Simulation summary

Cs3FeSe4 (space group I4/mmm) was studied in PBEsol (remark: not the ground state), where its atomic volume equals 38 A^3/atom.

C₆H₁₆ClIN₂Zn (space group C2/c) was studied in rVV10, where its atomic volume equals 10 A^3/atom. Experiment gives it a volume of 10.90 Å³/atom (100 K, diffraction).

Within PBEsol, CrPt12Sn3 (space group P4/mmm) is found to have an E_f of -0.3 eV/atom.

As₂Tl (space group P6/mmm) was studied in TPSS, where its average DOS within approximately ±0.2 eV of the Fermi level equals 0.447 states/eV per atom and its average Fermi velocity equals 9.949 10⁵ m/s.

Co₅IrTi₆ (space group Immm) (uniaxial [010] strain of -1%) was studied in PET-OMat-S (machine-learned potential), where its atomic volume equals 14 A^3/atom.

AlRhU (space group P6̄2m) (uniaxial [0001] strain of +0.75%) was studied in r²SCAN, where its net spin moment equals 0.7 Bohr magnetons per atom. Measurements on unstrained AlRhU (P-62m) find a saturation moment per atom of 0.35 μB (single crystal, 2 K, SQUID magnetometry).

Au₃Cu₄Rh (space group I4/mmm) was studied in r²SCAN, where its atomic volume equals 14 A^3/atom.

Within PET-OMat-S (machine-learned potential), HgMgSe₂ (space group P4̄m2) is found to have a stiffness matrix element C44 of 22.05 GPa, a VRH Poisson's ratio of 0.341, a polycrystalline P-wave velocity of 3.376 km s⁻¹, a transverse sound velocity v_t of the polycrystalline aggregate of 1.659 km s⁻¹ and a Debye temperature from elastic constants of 180.8 K.

GeSe₂Sn (space group Pmn2₁) (under uniaxial strain of +1% in the [100] direction, other dimensions fixed) was studied in r2SCAN+rVV10, where its mean NN distance equals 2.654 Å, its distance from tin to the closest atom in its first coordination shell equals 2.758 Å and its distance from Sn to its farthest first-shell neighbor equals 2.759 Å.

PSU (space group I4/mmm) was studied in PBEsol, where its average DOS within approximately ±0.2 eV of the Fermi level equals 1.517 states/eV per atom, its spin polarization P close to the Fermi level equals 61.93 % and its maximum atom-resolved spin moment equals 1.478 μ_B. In the lab, PSU (ZrSiS type, P4/nmm) shows an ordered moment of 1.6 μB (for U).

ScCu2Zn (space group P4/mmm) (P4/mmm order with 67% unlike pairs) was studied in PBEsol, where its average DOS within approximately ±0.4 eV of the Fermi level equals 0.689 states/eV per atom and its E − E(Fm3̄m ordering) equals 159.6 meV per atom.

A nanosheet of AgAs₂BiSe₆ (cell parameters taken from AgP₂BiSe₆) was studied in PBEsol (remark: doubtful), where its CBM depth below vacuum equals 4.9 eV.

C₁₈H₈O₄ (space group P2₁/c) was studied in HSE06+D3, where its calculated E_g^dir equals 3.435 eV and its direction-averaged hole mass m_h (harmonic mean) equals 6.036 m0.

Co4Ga3Ge (space group P4/mmm) was studied in PET-OMat-S (machine-learned potential), where its bulk modulus B_0 equals 161 GPa.

FeGa₂Ti₂ (space group P4/mbm) was studied in r²SCAN, where its average DOS within approximately ±0.2 eV of the Fermi level equals 0.581 states/eV per atom, its spin polarization P close to the Fermi level equals 8.60 % and its maximum atom-resolved spin moment equals 2.682 μ_B.

Within HSE06, Ga₂N₇Sc₂Y₃ (space group I4/mmm) (cell parameters taken from Y₃Sc₂In₂N₇) is found to have a calculated band gap E_g of 1.1 eV.

F₄GaH₂K₃ (space group C2/m) was studied in vdW-DF-C09, where its conduction-band effective mass equals 1.09 m0.

Within r²SCAN, Ta₅W₄ (space group P3̄m1) is found to have an average DOS within approximately ±0.2 eV of the Fermi level of 0.788 states/eV per atom.

Within PET-MAD-S 1.6 (machine-learned potential), Sc6AsN5 (space group P31m) is found to have an atomic volume of 16 A^3/atom.

Within PET-MAD-S 1.6 (machine-learned potential), lanthanum monogermanide (space group F4̄3m) is found to have an E_f of -0.1 eV/atom.

Ga₅PbSr₅ (space group P6̄m2) was studied in PBEsol, where its atomic volume equals 27 A^3/atom.

Within r²SCAN, GaMoPt (space group Cmmm) (uniaxial [100] strain of +1%) is found to have an atomic volume of 15 A^3/atom.

Within PBEsol, Fe₃IrPt₂Rh₂ (space group Fmmm) is found to have a net spin moment of 1.3 Bohr magnetons per atom.

Se₆SnTi₂ (space group C2/m) was studied in LDA, where its calculated band gap E_g equals 0.0 eV.